{"formula": "lithium niobite (LiNbO2)", "case": "Se atom occupying an O lattice site, 2.78% Se", "xc": "DD-r2SCANH+SOC", "calculated largest energy gap near the Fermi level [eV]": 2.451, "calculated energy separation between the highest filled and lowest empty states [eV]": 2.451}
{"formula": "HNRa", "sg": "I4mm", "case": "C atom occupying a N lattice site, 1 in 8", "xc": "hybrid DFT (HSE06)", "remark": "doubtful", "calculated largest energy gap near the Fermi level [eV]": 0.860}
{"formula": "Li8N2Te", "sg": "I41md", "case": "Se substituting for N, 1 in 8", "xc": "hybrid DFT (HSE06)", "calculated largest energy gap near the Fermi level [eV]": 3.175, "calculated energy separation between the highest filled and lowest empty states [eV]": 0.000}
{"formula": "CuO3Si", "sg": "Pmma", "xc": "rVV10", "remark": "not the ground state", "calculated largest energy gap near the Fermi level [eV]": 1.247, "calculated energy separation between the highest filled and lowest empty states [eV]": 0.494, "expt.": "CuO3Si (dehydrated dioptase, R-3): band gap 3.52 eV (powder, 300 K, UV-VIS reflectance)"}
{"formula": "Ag2HgSe2SiTe2", "sg": "C2", "case": "Cu atom occupying a Hg lattice site, 1 in 4", "xc": "hybrid DFT (HSE06)", "calculated largest energy gap near the Fermi level [eV]": 0.847, "calculated energy separation between the highest filled and lowest empty states [eV]": 0.000}
{"formula": "K2PbHfSe4", "sg": "P2/m", "case": "Nb substituting for Hf, 1 in 4", "xc": "DD-RSH-CAM", "calculated largest energy gap near the Fermi level [eV]": 1.538, "calculated energy separation between the highest filled and lowest empty states [eV]": 1.538, "M_tot per cell [μB]": 1, "largest single-site spin moment (m_max) [μB]": 0.877}
{"formula": "magnesium cadmium mercury selenide Mg2CdHgSe4", "sg": "I-42m", "case": "As atom occupying a Se lattice site, 1 in 16", "xc": "hybrid DFT (HSE06)", "calculated largest energy gap near the Fermi level [eV]": 1.494, "calculated energy separation between the highest filled and lowest empty states [eV]": 0.000}
{"formula": "yttrium scandium indium nitride YScIn2N4", "sg": "P21/m", "case": "Zr atom occupying an Y lattice site, 1 in 4", "xc": "DFT-PBEsol", "calculated largest energy gap near the Fermi level [eV]": 1.151, "calculated energy separation between the highest filled and lowest empty states [eV]": 0.000}
{"formula": "C3N", "sg": "Cmmm", "xc": "PBE0", "calculated largest energy gap near the Fermi level [eV]": 0.452, "calculated energy separation between the highest filled and lowest empty states [eV]": 0.452}
{"formula": "tavorite-type HFeSO5", "sg": "C2/c", "case": "neutral O vacancy (site 2 of 3), 32-atom cell", "xc": "hybrid DFT (HSE06)", "remark": "not the ground state", "calculated largest energy gap near the Fermi level [eV]": 2.786, "calculated energy separation between the highest filled and lowest empty states [eV]": 2.786, "M_tot per cell [μB]": 20, "largest single-site spin moment (m_max) [μB]": 4.229}
{"formula": "indium gallium phosphide InGaP2", "sg": "P-4m2", "case": "Sn atom occupying a Ga lattice site (site 3 of 3), 1 in 8", "xc": "DFT (r2SCAN)", "calculated largest energy gap near the Fermi level [eV]": 1.177, "calculated energy separation between the highest filled and lowest empty states [eV]": 0.000, "expt.": "undoped InGaP2 (phase not stated): band gap 1.8 eV"}
{"formula": "β′-MoO3", "case": "Zn atom occupying a Mo lattice site (site 2 of 2), 1 in 8", "xc": "TASK", "calculated largest energy gap near the Fermi level [eV]": 0.547, "calculated energy separation between the highest filled and lowest empty states [eV]": 0.547, "expt.": "undoped MoO3 (Pnma): optical gap 3.1 eV (commercial sample, approximate, optical absorption edge)"}